Experiment gives unstrained KTaO3 (perovskite, Pm-3m) an electron mass of 0.8 m_e (density-of-states, Seebeck coefficient). We ran PBEsol on perovskite potassium tantalate ((110)-plane biaxial strain: -2%) and found that its effective mass of electrons is 0.38 mₑ. We ran LDA on Sc3In2N5 (Immm, #71) (remark: doubtful) and found that its directionally averaged hole effective mass (harmonic mean) is 0.529 mₑ. When MoSn3S7Te (P3m1) is calculated with r²SCAN+rVV10, the density of states within about 0.4 eV of the Fermi energy is 0.359 states/eV per atom. When TiPtSe4 (P-3m1, #164) (constrained to the TiPtS4 lattice) is calculated with PBEsol+DMFT, the theoretical bandgap energy is 0.00 eV. When Hf3ZrO8 (P-4m2, #115) ((110)-plane biaxial strain: -3%) is calculated with optB88-vdW, the strain energy per atom is 29.78 meV/atom and the average of the two in-plane principal stresses (tension taken as positive) is -15.04 GPa. When Nb2SSeTe2 (P3m1) is calculated with LDA, the density of states within about 0.2 eV of the Fermi energy is 0.923 states/eV per atom. We ran r2SCAN on anti-Ruddlesden–Popper Ca4As2O ((100)-plane biaxial strain: +0.75%) and found that its theoretical Eg^dir is 1.791 eV. When ThCr2Si2-type BaRh2As2 (I4/mmm, #139) is calculated with r2SCAN, the atomic volume is 21.4 Å3/atom. When ZrRuFeSn (F-43m, #216) (constrained to the ZrRuFeGe lattice) is calculated with r2SCAN, the maximum atom-resolved spin moment is 0.001 μB, the isotropic Poisson ratio (VRH) is 0.290, the longitudinal sound velocity vl (polycrystalline) is 6.845 km s⁻¹, the aggregate shear-wave velocity VS is 3.724 km s⁻¹ and the Debye temperature from elastic wave velocities is 508.5 K. We ran RS-DDH on AlAsSiS (P3m1) and found that its theoretical bandgap energy is 2.01 eV. When VNi2Pb (P2_1/m, #11) is calculated with PBEsol, the density of states within about 0.2 eV of the Fermi energy is 0.984 states/eV per atom. We ran r²SCAN+rVV10+SOC on K3NbSe2Te2 (Fmm2, #42) and found that its effective mass of electrons is 1.00 mₑ. When C18H14O2S2 (P-1) (at 2 GPa) is calculated with rev-vdW-DF2, the directionally averaged hole effective mass (harmonic mean) is 1.359 mₑ. We ran PET-MAD-S 1.6 (machine-learned potential) on TaV2C2 (R-3m, #166) and found that its lowest optical phonon frequency at Γ (imaginary shown as negative) is 162.2 1/cm. We ran HSE06 on InAlPSb (P2_1/m, #11) ((001)-plane biaxial strain: -2%) and found that its density of states within about 0.2 eV of the Fermi energy is 0.218 states/eV per atom and its average of the two in-plane principal stresses (tension taken as positive) is -2.410 GPa. When Ta3Co5 (Cmmm, #65) is calculated with TM, the density of states within about 0.2 eV of the Fermi energy is 0.928 states/eV per atom. We ran PET-OMat-S (machine-learned potential) on Ga5AlN4As2 (Cm) and found that its formation energy from the elements is -0.33 eV/atom. Experimentally, TaCo2 (Fd-3m) has a volume of 12.59 Å³/atom (diffraction). We ran EAM (force field) on TaCo2 (I4_1/amd, #141) and found that its atomic volume is 12.8 Å3/atom. We ran HISS on HgAt2 (I-42d, #122) and found that its theoretical Eg^dir is 1.897 eV, its directionally averaged hole effective mass (harmonic mean) is 0.461 mₑ, its GH is 4.20 GPa, its modulus of elasticity (Hill average) is 10.36 GPa, its elastic stiffness constant C11 is 9.26 GPa and its elastic stiffness constant C12 is 2.73 GPa. When unstrained MnB (Cmcm) is measured, the saturation moment per atom is 0.77 μB (10 K, vibrating-sample magnetometry). We ran LDA on manganese monoboride (Cmcm, #63) ((001)-plane biaxial strain: +1%) and found that its net magnetic moment μ is 0.75 Bohr magnetons per atom. We ran r²SCAN+rVV10 on LaCoPtSi2 (P4/nmm) and found that its density of states within about 0.2 eV of the Fermi energy is 0.496 states/eV per atom, its spin polarization near the Fermi level is 0.83 % and its maximum atom-resolved spin moment is 0.800 μB. When WSeS (P3m1) is measured, the optical gap is 1.9 eV (film, 1 layer, 0 K, photoluminescence). We ran GFN1-xTB (tight binding) on WSeS (C2/m) (remark: doubtful: it relaxed to a cell whose proportions differ from the given one's by over 8%) and found that its theoretical bandgap energy is 1.45 eV. We ran HSE12s on CoNi12Ag3 (P4/mmm, #123) (remark: doubtful: the cells may be in different spin or electronic states, so their differences needn't come from the stated change) and found that its net magnetic moment μ is 0.72 Bohr magnetons per atom. We ran r2SCAN on Ta2MoO8 (Cmmm) and found that its atomic volume is 13.8 Å3/atom.